DFT results

Formula, Space group, Case, Functional, Remark, Result, observed
Ti4CN3, Pm-3m, at 5 GPa, PBEsol, -, atomic volume 9.3 Å3/atom, -
PbSiAs2, "R3m, rhombohedral", -, PBEsol, -, atomic volume 26.8 Å3/atom, -
vanadium oxide (VO2), "Pa-3, cubic", at 8 GPa, PBE, -, average DOS within approximately ±0.4 eV of the Fermi level 0.660 states/eV per atom; spin polarization around the Fermi energy 98.01 %; maximum site-projected spin moment 1.125 Bohr magnetons, -
CsV3SbO9, "Pmn21, orthorhombic", -, r2SCAN, -, maximum site-projected spin moment 1.110 Bohr magnetons, -
TiCoCu2, P4mm, +1.5% biaxial strain in the (001) plane, r2SCAN, -, total density of states (TDOS) at E_F 0.458 states/eV per atom; avg. Fermi velocity v_F 3.504 10⁵ m/s, -
strontium zirconium titanium oxide (Sr2ZrTiO6), "I4/m, tetragonal", -1.5% biaxial strain in the (110) plane, PBEsol, -, atomic volume 12.5 Å3/atom, -
tantalum vanadium carbide (Ta3VC4), "Cmmm, orthorhombic", -, LDA, doubtful: it includes the strain energy of another functional's geometry, energy difference ΔE with respect to the P21/m ordered configuration 0.276 meV per atom, -
In6PNAs4, Pmm2, -1.2% biaxial strain in the (001) plane, GFN1-xTB (tight binding), -, atomic volume 25.1 Å3/atom, -
fcc Ni, -, -, PBE, -, atomic volume 11.0 Å3/atom, volume 10.94 Å³/atom (diffraction)
copper gallium scandium oxide (Cu2GaScO4), "P-3m1, trigonal", -, vdW-DF-cx, -, atomic volume 11.9 Å3/atom, -
spinel Sn3N4, "Fd-3m, cubic", -, revPBE+D3(BJ), -, calculated band gap 0.47 eV, "band gap 1.55 eV (γ, spinel)"
wurtzite AlP, P63mc, -2.4% biaxial strain in the (11-20) plane, LDA, -, CBM effective mass 0.32 m₀, -